Simulation summary

With r2SCAN, we obtain for Ti2NbWC3 (space group Cm) (+2.4% biaxial strain in the (001) plane) a V/N of 12.1 Å^3/atom.

Calculations on NpCl4 (space group I41/amd) with SevenNet-0 (machine-learned potential) yield a V/N of 26.7 Å^3/atom. As measured, it has a volume of 25.38 Å³/atom (diffraction).

With PBEsol+D3, we obtain for orthorhombic CF4 (space group Cmc21) (under 2 GPa) a V/N of 10.6 Å^3/atom. In experiments on CF4 (C2/c) at ambient pressure, the volume is 13.32 Å³/atom (diffraction).

Calculations on monoclinic Au6CoMnNi (space group Cm) with SevenNet-0 (machine-learned potential) yield a V/N of 16.4 Å^3/atom.